Calculated properties

compound, symmetry, case, theory, result, measured
w-indium nitride, -, -, PBE0, calculated band gap 1.25 eV, band gap 0.7 eV (photoluminescence)
GaAl3S6 (gallium aluminum sulfide), No. 146, "phosphorus atom occupying a sulfur lattice site (site 2 of 2), x_P = 16.7%", GGA-PBE, calculated widest gap in the density of states around E_F 1.032 eV; calculated energy gap between occupied and unoccupied states 0.000 eV, -